| Compound | Symmetry | Case | Theory | Remark | Result | measured |
|---|---|---|---|---|---|---|
| tetragonal TiWO4 | I-4m2 | - | vdW-DF-C09 | - | V/N 10.8 Å^3/atom | - |
| orthorhombic ordered TlGaSe1.5Te0.25S0.25 | Amm2 | - | HSE06 | - | calculated E_gap 1.14 eV | - |
| tetragonal WRuO4 | P-421m | - | PET-MAD-S 1.6 (machine-learned potential) | - | lowest zone-centre optic mode frequency (negative when imaginary) 125.2 cm-1 | - |
| monoclinic manganous bromide (MnBr2) | C2/m | - | r²SCAN+rVV10 | - | calculated E_gap 2.78 eV | MnBr2 (P-3m1): band gap 4.4 eV (film, 1 layer, 1.7 K, scanning tunnelling spectroscopy) |
| Sr2TiRuO6 | P4/mmm | +2.4% biaxial strain in the (100) plane | r²SCAN | - | V/N 12.5 Å^3/atom | - |
| cubic Ba2ZrPbO6 | Fm-3m | - | optB88-vdW | doubtful: it includes the strain energy of another functional's geometry | formation energy from the elements -2.93 eV/atom | - |
| trigonal Ti2NbN3 | P-3m1 | - | BLYP | - | density of states N(E) averaged over approximately EF ± 0.2 eV 0.494 states/eV per atom | - |
| Re3MoO12 | P4/mmm | - | GGA-PBEsol | doubtful | theoretical density 6.551 g cm⁻³; average nearest-neighbor distance 1.879 Å; lattice constant c 7.542 Å; mean Re-site bond distance (CN = 5) 1.881 Å | - |